Calculated properties

According to r²SCAN, normal spinel magnesium orthostannate has a Hill shear modulus of 73.07 GPa, a Young's modulus (Voigt–Reuss–Hill average) of 189.9 GPa, a second-order elastic constant C11 of 214.1 GPa, a second-order elastic constant C12 of 129.9 GPa and a second-order elastic constant C44 of 105.7 GPa.
According to r²SCAN, elemental silver (Ag) has a mean magnitude of the group velocity on the Fermi surface of 14.68 10⁵ m/s, a Hill shear modulus of 29.74 GPa, a Young's modulus (Voigt–Reuss–Hill average) of 81.48 GPa, a second-order elastic constant C11 of 125.4 GPa, a second-order elastic constant C12 of 93.86 GPa and a second-order elastic constant C44 of 45.45 GPa. Experiment gives it a shear modulus of 29.5 GPa, a Young's modulus of 76 GPa (fcc, annealed), a C11 of 124 GPa (A1, single crystal, 298 K, adiabatic), a C12 of 93.4 GPa (fcc, 298 K) and a C44 of 46.1 GPa (fcc, 298 K).
According to r²SCAN, trigonal trimagnesium dibismuthide has a volume per atom of 27.9 A^3/atom.
According to Stillinger-Weber (force field), tetragonal ordered Cd0.5Hg0.5Te (#115) (+2% biaxial strain in the (100) plane, other dimensions held) (remark: without LO-TO splitting) has a highest-frequency Γ mode without LO–TO splitting of 187 cm⁻¹.
At the WC level, hexagonal barium manganese trioxide (BaMnO3) (#186) shows a largest single-site spin moment (m_max) of 2.695 μB. When BaMnO3 (hexagonal, P63/mmc) is measured, the ordered moment is 3 μB (for Mn, 1.8 K).
According to LDA (VWN), cubic NbW7 (#229) has a near-Fermi-level density of states (DOS, window half-width ≈ 0.2 eV) of 0.451 states/eV per atom.
According to r²SCAN, cubic barium titanium oxide (+1% uniaxial strain along [110]) has a volume per atom of 12.8 A^3/atom. In experiments on unstrained BaTiO3 (Pm-3m), the volume is 12.89 Å³/atom (diffraction).
According to LDA, orthorhombic SnSi2O6 (#21) has a volume per atom of 15.9 A^3/atom.
At the PBEsol level, tetragonal ordered Hf0.75Zr0.25O2 (#121) (-2% uniaxial strain along [001]) shows a mean lateral strain ε_lat of 0.234 %.
According to MACE-MPA-0 (machine-learned potential), tetragonal Ti2ZrC3 (#139) has a formation energy from the elements of -0.80 eV atom⁻¹.
At the PBE level, tetragonal CaMn9Si2 (#141) shows a largest single-site spin moment (m_max) of 2.290 μB.
At the PBEsol level, orthorhombic ordered Sc0.5In0.25Al0.25N (#47) (at 5 GPa) shows a cell length a of 3.081 Å, a b of 4.433 Å, a lattice constant c of 6.236 Å, a calculated density of 5.609 g/cm3 and a mean nearest-neighbour distance of 2.138 Å.
According to PBE, Si3C (R3m) (-2% uniaxial strain along [0001]) has a volume per atom of 14.7 A^3/atom.
According to SCAN, orthorhombic Al3N2As (#44) has a theoretical E_gap of 0.00 eV.
According to PBEsol, tetragonal indium orthovanadate (InVO4) (#88) (+1.5% uniaxial strain along [110], other dimensions held) (remark: doubtful) has a hole conductivity effective mass (directional harmonic mean) of 1.906 m₀.
At the PBE level, a sheet of BiVTe3 (on the lattice of BiSbTe3) shows a net magnetization of 0.40 μ_B/atom.
According to r2SCAN+rVV10, trigonal PbSiC2 (#156) (-1.5% biaxial strain in the (10-10) plane) has a frequency of the lowest Γ-point optical mode (negative values denote imaginary frequencies) of 139.0 cm⁻¹.
According to HSE06@PBE, tetragonal Sr2GaSbO6 (#87) has a theoretical E_gap of 3.12 eV. In the lab, Sr2GaSbO6 (I4/m) shows a band gap of 3.83 eV (B-site ordered tetragonal double perovskite, powder, 300 K, diffuse reflectance).
According to SCAN, tetragonal BaSnO2 (#99) (remark: doubtful) has a hole conductivity effective mass (directional harmonic mean) of 0.880 m₀.
At the SevenNet-l3i5 (machine-learned potential) level, SrBiCuO3 (Cmcm) shows a volume per atom of 16.2 A^3/atom.
At the PET-MAD-S 1.6+D3(BJ) (machine-learned potential) level, chalcopyrite AgGaSe2 (I-42d) (+4.5% biaxial strain in the (001) plane, other dimensions held) shows a ΔE vs. the undeformed cell of 34.82 meV atom⁻¹ and a mean in-plane stress σ_∥ (positive = tensile) of 4.608 GPa.
According to r²SCAN, monoclinic PbCd5S2Se4 (#8) (-1.5% uniaxial strain along [010]) has a theoretical E_g (direct) of 1.669 eV.
At the r²SCAN level, tetragonal ordered Ta0.5Nb0.5N (#123) shows a cell length a of 3.117 Å, a lattice constant c of 4.405 Å, a calculated density of 11.71 g/cm3 and a mean nearest-neighbour distance of 2.203 Å.
At the PET-MAD-S 1.6+D3(BJ) (machine-learned potential) level, MgSnO2 (Pm) (at 5 GPa) shows a volume per atom of 14.3 A^3/atom.